First-principles data

r²SCAN+rVV10 run on gallium aluminum antimonide (Ga7AlSb8) in #216 finished: magnetic moment = 0.00 μB per atom
r²SCAN run on palladium gallium telluride (Pd8Ga2Te) in #12 finished: magnetic moment = 0.00 μB per atom
r²SCAN run on barium platinum oxide (Ba4PtO6) in #167 finished: magnetic moment = 0.00 μB per atom
r²SCAN+rVV10 run on erbium cobalt telluride (Er6CoTe2) in #38 (remark: 4f moments left out; the magnetic order is undecided) finished: magnetic moment = 0.00 μB per atom
HSE06 run on Ba2CoGe2O7 in P-421m finished: magnetic moment = 0.00 μB per atom; vs experiment: saturation moment per atom = 0.2583 μB (in a saturating field, along c, 0.5 K, pulsed-field magnetization)
r²SCAN run on thulium gallium telluride (Tm2GaTe) in #63 (remark: 4f moments left out) finished: magnetic moment = 0.00 μB per atom
r²SCAN+rVV10 run on LiTlCdSe3 in Cm finished: magnetic moment = 0.00 μB per atom
r²SCAN+rVV10 run on strontium copper arsenide (SrCu3As2) in #12 finished: magnetic moment = 0.00 μB per atom
PBE0 run on B16Ca7O48ZnZr8 in #148 finished: magnetic moment = 0.00 μB per atom
r²SCAN run on Y2Zr2N3 in R-3m (remark: the magnetic order is undecided) finished: magnetic moment = 0.04 μB per atom
r²SCAN run on Heusler InNi2Zr in #225 finished: magnetic moment = 0.00 μB per atom
r²SCAN run on ThAl3 in Pm-3m finished: magnetic moment = 0.00 μB per atom
r²SCAN run on uranium hafnium nitride (UHf4N5) in #166 (remark: the magnetic order is undecided) finished: magnetic moment = 0.00 μB per atom
r²SCAN run on Ta3W2 in I4/mmm finished: magnetic moment = 0.00 μB per atom
r²SCAN+U+rVV10 run on lithium molybdenum oxide (Li4Mo3O8) in #5 finished: magnetic moment = 0.00 μB per atom
r²SCAN+rVV10 run on NiCo2S4 in Fd-3m finished: magnetic moment = 0.00 μB per atom